First-principles data

formula; space group; case; experimental value; functional; volume [Å³/atom]
SrMgAg5; I-4m2; -; -; HSE06; 21.3
rhombohedral perovskite LaGaO3; -; pressurized to 10 GPa; LaGaO3 (R-3c) at ambient pressure: volume 11.91 Å³/atom (diffraction); PBEsol; 11.1